First-principles data

formula & symmetry & method & calculated band gap [eV] & experiment \\
\hline
Mg2VCl6 & C2/m & r²SCAN+U+rVV10 & 3.5 & - \\
Ca2Mn3O8 & C2/m & HSE06 & 3.5 & - \\
YGa3S6 & R-3 & HSE06 & 2.2 & - \\
CsLiCl2 & P4/nmm & r²SCAN+rVV10 & 5.9 & - \\
SrCrO4 & I41/a & r²SCAN+U & 2.7 & SrCrO4 (P21/c): band gap 2.44 eV (powder, UV-visible diffuse reflectance) \\
Fe7Al3 & C2/m & r2SCAN & 0.0 & - \\
beta-calcium orthosilicate & - & HSE06 & 6.6 & - \\
γ-copper monoiodide & - & r2SCAN & 1.7 & band gap 2.95 eV \\